{"formula": "Cd2SeTe", "sg": "Pmn21", "case": "Bi substituting for Te, 12.5% Bi", "xc": "HSEsol", "theoretical max. energy gap near E_F [eV]": 0.266, "theoretical highest occupied to lowest unoccupied eigenvalue gap [eV]": 0.266, "total magnetic moment per cell [μ_B]": 0.999, "max. atomic spin moment m_s [μ_B]": 0.390}
{"formula": "FeS", "sg": "P4/nmm, tetragonal", "case": "atomically thin sheet, 1L nanosheet", "xc": "PBE+D3(BJ)", "mean density of states in a window of roughly ±0.2 eV centred on E_F [states/eV per atom]": 0.497}
{"formula": "3R-MoS2", "sg": "R3m", "case": "sheet, 3 layers", "xc": "LDA", "theoretical min. direct gap [eV]": 1.668}
{"formula": "In2GaSb3", "sg": "P3m1", "xc": "LDA", "remark": "doubtful", "mean density of states in a window of roughly ±0.2 eV centred on E_F [states/eV per atom]": 0.031}
{"formula": "RuWTa2", "sg": "P4/mmm, tetragonal", "case": "(110)-oriented surface, 9.0 Å thick layer", "xc": "MACE-MPA-0 (machine-learned potential)", "γ_surf [J/m^2]": 2.67}
{"formula": "SnGeS2Se2", "sg": "Cm, monoclinic", "case": "atomically thin sheet, 2L", "xc": "PBE+D3(BJ)", "remark": "doubtful: the gap is so narrow that the bands may be inverted", "hole eff. mass (directional harmonic avg.) [m0]": 0.289}
{"formula": "H2NiO2", "sg": "P-3m1, trigonal", "case": "atomically thin sheet, 3L", "xc": "LDA", "electron affinity [eV]": 1.23}
{"formula": "Heusler GaMnCo2", "sg": "Fm-3m, cubic", "case": "(110)-oriented surface, 6.0 Å thick layer", "xc": "PBEsol", "mean NN distance [angstrom]": 2.395, "slab thickness between the outermost nuclei [angstrom]": 4.296, "minimum interatomic distance [angstrom]": 2.343}
{"formula": "GaInAsSb", "sg": "R3m, rhombohedral", "case": "sulfur on the antimony site (S_Sb), 1 in every 7 substituted", "xc": "r2SCAN", "remark": "doubtful", "substitution energy [eV]": -0.95}
{"formula": "AlGa5SiAs5", "sg": "R3, rhombohedral", "case": "long dopant–dopant distance", "xc": "PBE", "lattice parameter a [angstrom]": 6.977, "lattice constant c [angstrom]": 40.21, "shortest Si···Si pair distance d_min [angstrom]": 7.819}
{"formula": "BiSb3Se2Te4", "sg": "Pm", "case": "sheet, 2 layers", "xc": "HSE06@PBE", "theoretical min. direct gap [eV]": 0.713}
{"formula": "Sn2InSbSe5", "sg": "Cm", "xc": "revPBE", "remark": "doubtful: it includes the strain energy of another functional's geometry", "alloy formation enthalpy from the Cm parent compounds Sn2Sb2Se5 and Sn2In2Se5 [meV atom⁻¹]": 2.701}
{"formula": "Mg", "sg": "R-3m, rhombohedral", "case": "(0001)-oriented surface, 13.1 Å thick layer", "xc": "PBE", "mean NN distance [angstrom]": 3.184, "slab thickness between the outermost nuclei [angstrom]": 10.45, "minimum interatomic distance [angstrom]": 3.184}
{"formula": "GeC5Si2", "sg": "Cm, monoclinic", "case": "(010)-oriented surface, 4.5 Å thick layer", "xc": "PBE", "theoretical electronic band gap [eV]": 0.00}
{"formula": "Ta2O5", "sg": "Cmmm, orthorhombic", "case": "chlorine on the oxygen site (Cl_O) (site 3 of 3), 1 in every 20 substituted", "xc": "LDA", "lattice parameter a [angstrom]": 3.838, "b-axis lattice constant [angstrom]": 13.29, "lattice constant c [angstrom]": 3.826, "average distance from the dopant site to its 2 nearest neighbors [angstrom]": 2.436, "relative change in volume per atom [%]": 2.491}
{"formula": "BiSbTe3", "case": "neutral tellurium monovacancy (V_Te) (next to 1 Bi and 2 Sb) in a sheet, 20-atom host supercell", "xc": "PBEsol", "remark": "doubtful", "electron affinity [eV]": 4.42}
{"formula": "TiSiC2", "sg": "P3m1", "case": "neutral C vacancy (site 2 of 6), 36-atom cell, from the pure elements", "xc": "r2SCAN", "formation energy E_f [eV]": 1.51}
{"formula": "rhombohedral perovskite GaLaO3", "xc": "LDA", "remark": "doubtful: it includes the strain energy of another functional's geometry", "formation energy [eV per atom]": -3.03}
{"formula": "antiperovskite TlY3C", "case": "neutral yttrium-on-thallium antisite defect (Y_Tl), 40-atom host supercell", "xc": "PBEsol", "mean radial shift ⟨Δr⟩ of the defect's first neighbours (negative if inward) [angstrom]": 0.057, "largest displacement of a host atom [angstrom]": 0.057}
{"formula": "Sn2GeSi", "sg": "P3m1, trigonal", "case": "neutral tin monovacancy (V_Sn) (next to 1 Ge and 3 Sn), 32-atom host supercell, chemical potentials taken from the elemental phases", "xc": "PBEsol", "formation energy E_f [eV]": 0.64}
{"formula": "CuSnO2", "sg": "P4mm, tetragonal", "case": "antimony on the copper site (Sb_Cu), 1 in every 8 substituted", "xc": "optB88-vdW", "mean density of states in a window of roughly ±0.4 eV centred on E_F [states/eV per atom]": 0.236}
{"formula": "Cd5PbSe5Te", "sg": "Cm, monoclinic", "xc": "PBE", "theoretical electronic band gap [eV]": 1.13}
{"formula": "AlB3N4", "sg": "P-4m2", "case": "Hg substituting for B (site 2 of 2), 16.7% Hg", "xc": "LAK", "remark": "doubtful: the moment doesn't fit the electron count, so bands are partly filled on this k-mesh", "total magnetic moment per cell [μ_B]": 0.713, "max. atomic spin moment m_s [μ_B]": 0.123}
{"formula": "HfWO4", "sg": "Pmmm, orthorhombic", "xc": "PBE", "mean density of states in a window of roughly ±0.4 eV centred on E_F [states/eV per atom]": 0.496}
{"formula": "GaRu3", "sg": "I4/mmm, tetragonal", "xc": "r2SCAN", "lattice parameter a [angstrom]": 3.716, "lattice constant c [angstrom]": 7.936, "density [g/cc]": 11.30, "mean NN distance [angstrom]": 2.628, "minimum interatomic distance [angstrom]": 2.628}
{"formula": "Ge2Si5C", "sg": "I-4", "case": "(100) surface, 10.5 Å film", "xc": "PBE", "mean NN distance [angstrom]": 2.130, "slab thickness between the outermost nuclei [angstrom]": 8.996, "minimum interatomic distance [angstrom]": 1.913}
{"formula": "Si3C2Ge", "sg": "I-4m2, tetragonal", "case": "(100)-oriented surface, 9.8 Å thick layer", "xc": "PBE", "remark": "doubtful: it includes the strain energy of another functional's geometry", "γ_surf [J/m^2]": 0.97}
{"formula": "Co2CuAl", "case": "(001) film, about 8 Å thick (on the ordered crystal's own axes)", "xc": "WC", "work function Φ [eV]": 4.80}
{"formula": "Zr6CN5", "sg": "P-3m1, trigonal", "case": "neutral native carbon interstitial (C_i), 36-atom host supercell, chemical potentials taken from the elemental phases", "xc": "PBEsol", "formation energy E_f [eV]": 4.25}
{"formula": "PdRb2C2", "sg": "P-3m1, trigonal", "xc": "HSE06@PBE", "theoretical electronic band gap [eV]": 2.55, "measured": "optical gap = 2.77 eV (at the absorption edge's inflection point, at an unstated temperature, by diffuse reflectance, on a powder)"}
{"formula": "Tl2HF", "case": "atomically thin sheet", "xc": "MS2", "remark": "doubtful: the cell and its end members may not have kept one structure", "mixing energy relative to isostructural TlF and TlH sheets [meV atom⁻¹]": 10.43}
{"formula": "Al2CO", "sg": "P-6m2, hexagonal", "xc": "HSEsol", "theoretical min. direct gap [eV]": 2.866}